At the DFT-LDA level, orthorhombic Y$_{3}$Ni$_{2}$Si$_{2}$ (010) (Immm) (4.1 Å film) shows a density of states within about 0.2 eV of the Fermi energy of 0.975 states/eV per atom.
According to DFT (PBEsol), orthorhombic Zn$_{5}$Se$_{2}$Te$_{3}$ (100) (Imm2) (6.3 Å film) has an EA of 3.75 eV.
According to HISS, a neutral V vacancy (site 2 of 2) in V5RuSi2 (P-4m2) (32-atom cell) has a density of states within about 0.4 eV of the Fermi energy of 0.398 states/eV per atom.
According to BLYP, rock-salt PuSb (001) (12.3 Å film) has a magnetization M of 2.51 Bohr magnetons per atom.
According to HSE06 hybrid DFT, Al substituting for Zn (site 1 of 2) in MgZn4Te5 (I-4m2) (1 in 12) has a calculated largest spacing between adjacent energy levels near the Fermi level of 2.067 eV and a calculated energy of the lowest unoccupied state relative to the highest occupied state of 0.000 eV.
According to r2SCAN meta-GGA, Cd substituting for Sn in 1T-SnSe2 (P-3m1) (1 in 9) has a calculated largest spacing between adjacent energy levels near the Fermi level of 0.641 eV and a calculated energy of the lowest unoccupied state relative to the highest occupied state of 0.000 eV. In experiments on undoped SnSe2 (1T layered hexagonal (trigonal), P-3m1), the band gap is 1.0 eV (optical absorption).
According to DFT (PBEsol), a neutral O vacancy in BaAu2O2 (I41/amd) (30-atom cell, from the pure elements) has a ΔE$_{f}$ of 2.25 eV.
At the DFT (PBEsol) level, tetragonal Ta$_{5}$Mo$_{3}$ (P4/mmm) shows a calculated band gap of 0.00 eV.
At the r2SCAN+rVV10 level, a 2D sheet of trigonal CoS$_{2}$O$_{6}$F$_{2}$ (P$\bar{3}$) (2 layers) shows a magnetization M of 0.27 Bohr magnetons per atom.
According to r2SCAN meta-GGA, tetragonal CaAu$_{2}$GaAl (100) (I$\bar{4}$m2) (8.3 Å film) has a surface energy σ of 1.02 J m-2.
At the r2SCAN meta-GGA level, a neutral N vacancy in Sr2N2Cl (C2/c) (30-atom cell, from the pure elements) shows a ΔE$_{f}$ of 0.52 eV.
According to MACE-MPA-0 (machine-learned potential), a neutral Sc-on-Al antisite defect in tetragonal ScFeAl$_{2}$ (P4/mmm) (32-atom cell, from the pure elements) has a ΔE$_{f}$ of 0.86 eV.
At the HSE06 hybrid DFT level, orthorhombic Y$_{4}$BS$_{3}$ (Cmmm) shows a formation energy per atom of -1.84 eV per atom.
According to AM05, Pt at the Si position in MgSiO$_{3}$ post-perovskite (Cmcm) (25% Pt) has a calculated largest spacing between adjacent energy levels near the Fermi level of 1.988 eV and a calculated energy of the lowest unoccupied state relative to the highest occupied state of 1.988 eV. When undoped MgSiO3 (enstatite, Pbca) is measured, the band gap is 8.8 eV (300 K, normal-incidence specular reflectance).
At the BLYP level, tetragonal Pt$_{10}$PbGeP$_{2}$ (I4/mmm) (remark: doubtful: it includes the strain energy of another functional's geometry) shows a formation energy per atom of -0.06 eV per atom.
At the HSE12s level, HfNb2MoC4 (C2/m) shows a density of states within about 0.2 eV of the Fermi energy of 0.338 states/eV per atom.